| Compound | Symmetry | Case | Method | Remark | Result | observed |
|---|---|---|---|---|---|---|
| ZnTe (zinc telluride) | - | shear strain of +4.5% between the [001] and [110] directions | DD-r2SCANH | - | computed direct band gap 2.322 eV | unstrained ZnTe (cubic, F-43m): band gap 2.26 eV (300 K) |
| V5Pd | Cmmm | - | WC | - | DOS within ~0.2 eV of EF 0.922 states/eV per atom | - |
| NaLiIn2O4 (sodium lithium indium oxide) | I-4 | - | r2SCAN+D3(BJ) | - | me* 0.33 m₀ | - |
| Ir2NiPt2 intermetallic | R-3m | - | DFT-r2SCAN | - | DOS within ~0.2 eV of EF 0.963 states/eV per atom; spin polarization near the Fermi level -10.81 %; largest local spin magnetic moment μ_spin 1.037 μ_B | - |
| ZnSnF6 (zinc tin fluoride) | R-3 | - | DFT-HSE06 | - | atomic volume 14.6 Å³/atom | volume 13.55 Å³/atom (diffraction) |
| Pd7Ir intermetallic | Fm-3m | - | DFT-HSE06 | - | lowest zone-center optical phonon frequency (negative if imaginary) 97.90 cm⁻¹ | - |
| CaAuAs | I41md | - | mBEEF | doubtful | relative energy vs. the P63mc polymorph 68.27 meV per atom | - |
| Y2PdNiAl4 | Amm2 | - | DFT-HSE06 | doubtful: it includes the strain energy of another functional's geometry | formation energy from the elements -0.82 eV per atom | - |
| KTaO3 | Pm-3m | +0.5% uniaxial strain along [110] | DFT-r2SCAN | without LO-TO splitting | highest Γ-point phonon frequency 534 cm⁻¹ | unstrained KTaO3 (cubic perovskite, Pm-3m): highest zone-centre phonon 838 cm⁻¹ (232 K, infrared reflectance) |
| Ba2Sr2AsSe2I | P2/m | - | WC | - | computed bandgap energy 0.43 eV | - |
| MnLi5 | Cmmm | on the lattice of MnPt5 | DFT-r2SCAN | without LO-TO splitting | highest Γ-point phonon frequency 472 cm⁻¹ | - |
| Na2Li2PtO4 | C2/m | - | DFT-r2SCAN | - | formation energy from the elements -1.53 eV per atom | - |
| LaY3Sb2Se2 | Pm | - | DFT-r2SCAN | - | DOS within ~0.2 eV of EF 0.400 states/eV per atom | - |
| Ba3Sc2Cu2O5S2 | I4/mmm | uniaxial strain ε = -1.5% along [001] | DFT-r2SCAN | - | εs 21.7 | - |
| Cd2MgZn3S6 (cadmium magnesium zinc sulfide) | P1 | - | DFT-PBEsol | - | longitudinal sound speed in the polycrystalline material 4.953 km/s; transverse sound velocity vt of the polycrystalline aggregate 2.437 km/s; Debye temperature ΘD from the average sound velocity 293.2 K | - |
| Cu2HgIn2Se4S | Cm | - | DFT-r2SCAN | - | formation energy from the elements -0.51 eV per atom | - |
| Nb3Au intermetallic | Pm-3n | - | DFT-PBEsol | - | atomic volume 17.3 Å³/atom | volume 17.73 Å³/atom (diffraction) |
| Cd2Zn4S5Se | R3m | - | TASK | - | hole conductivity effective mass (directional harmonic mean) 0.528 m₀ | - |
| GaB2N2P | P3m1 | - | vdW-DF3-opt2 | - | DOS within ~0.4 eV of EF 0.108 states/eV per atom | - |
| Ti2NbMo3N6 (titanium niobium molybdenum nitride) | R3 | - | PET-OMat-S (machine-learned potential) | - | lowest zone-center optical phonon frequency (negative if imaginary) 157.2 cm⁻¹ | - |
| LuMo5 intermetallic | P4/mmm | - | DFT-PBEsol | - | lowest zone-center optical phonon frequency (negative if imaginary) 72.91 cm⁻¹ | - |
| BeZnPb2SbPAs2 | P1 | - | DFT-HSE06 | - | E_mix (ref. BeZnPb2P2As2 and BeZnPb2Sb2As2, both P1) 12.99 meV per atom | - |
| In2Ga2P3Bi | Cmm2 | - | M06-SX | - | computed direct band gap 0.293 eV | - |
| NdCu2Ge2 | I4/mmm | - | DFT-r2SCAN | - | magnetization M 0.64 μ_B/atom | - |